r2SCAN meta-GGA run on tetragonal trinickel silicide (213) (space group I4/mmm), nonmagnetic calculation finished: work function Φ = 4.69 eV
r2SCAN meta-GGA run on orthorhombic B3 Ba5 Cl1 O9 (space group C2221) finished: cell volume per atom = 17.2 A^3/atom
r2SCAN+rVV10 run on tetragonal Ni5 Sb1 Te2 (space group I4/mmm) finished: calculated band-gap energy = 0.00 eV
r2SCAN+rVV10 run on monoclinic Pd2 Sr1 Y1 (20-1) (space group P21/m) finished: work function Φ = 2.87 eV
r2SCAN meta-GGA run on Hf3Mo2N3 (space group I4/mmm) finished: magnetic moment per atom = 0.00 Bohr magnetons per atom
HSE06 hybrid DFT run on La2MgMnO6 (space group R-3) finished: calculated band-gap energy = 4.18 eV
BEEF-vdW, on RPBE's structures run on tetragonal As1 Ni6 Si1 (112) (space group P4/mmm), slab: large finished: adsorption energy ΔE_H calculated with the BEEF-vdW functional = -0.645 eV
DFT (PBEsol) run on trigonal Al35 As36 Cu1 (space group P-3m1) finished: bulk modulus K = 90 GPa
the study of doping limits (r2SCAN, against HSE06's band edges) run on hexagonal Cu1 Ge1 La3 S7 (space group P63) finished: depth of the n-type pinning level below the bottom of the conduction band = 0.571 eV, p-type doping limit relative to the valence band maximum = 0.03 eV
r2SCAN+U run on A-site-ordered perovskite SrCu3Sn4O12 finished: formation energy per atom = -1.76 eV/atom
r2SCAN meta-GGA run on orthorhombic Co1 Ga1 Ge2 (space group Cmcm), neutral gallium vacancy finished: net magnetic moment of the vacancy supercell relative to the pristine supercell = 0.00 μB
DFT (PBEsol) run on orthorhombic Sn2 Y1 (150) (space group Cmcm) finished: work function Φ = 3.98 eV
r2SCAN+rVV10 run on cubic Pd1 Sn1 Zr1 (100) (space group F-43m) (remark: may be polar) finished: surface energy = 1.97 J m-2
r2SCAN+rVV10 run on CsDyZnTe3 (space group Cmcm) finished: cell volume per atom = 35.4 A^3/atom; vs measured: volume = 35.46 Å³/atom (153 K, diffraction)
r2SCAN meta-GGA run on trigonal Hg1 O6 Sb2 (10-12) (space group P-31m) finished: valence band maximum below the vacuum level = 7.23 eV
r2SCAN meta-GGA run on orthorhombic Ca3 Li6 Sn5 (space group Immm) finished: bulk modulus K = 33 GPa
HSE06 hybrid DFT run on rhombohedral I8 Mg3 Na2 (space group R-3m) finished: calculated band-gap energy = 4.22 eV
HSE06 hybrid DFT run on Sc(OH)3 (space group R-3) finished: calculated band-gap energy = 7.16 eV
r2SCAN meta-GGA run on hexagonal Ga1 Hf1 Ni1 (space group P-62m) finished: D_calc = 11.26 g/cm3, formation energy with respect to competing phases = -65 meV per atom, cohesive energy = 5.31 eV/atom, DOS at the Fermi level = 0.25 per eV per atom
the study of a defect in HSE06 (with r2SCAN's lattice and size correction) run on tetragonal Al2 Ge1 N4 Zn1 (space group I-42m), tin substituting for zinc finished: depth of the defect donor level from the conduction band edge (HSE06 hybrid functional) = 0.67 eV, HSE06 ionization energy of the deepest defect level, measured from the nearer band edge = 0.79 eV
DFT (PBEsol) run on orthorhombic Cr1 Nb36 Si23 (201) (space group Pmm2), nonmagnetic calculation finished: surface energy = 2.53 J m-2
r2SCAN meta-GGA run on tetragonal Pd5 Te1 Y1 (space group P4/mmm) finished: bulk modulus K = 128 GPa
r2SCAN meta-GGA run on CaBe2Ge2-type LaNi2As2 (112) finished: r²SCAN adsorption energy E_ads of molecularly adsorbed CO2 = -1.38 eV
r2SCAN+rVV10 run on La3Sn (space group Pm-3m), (221) surface finished: surface energy = 0.98 J m-2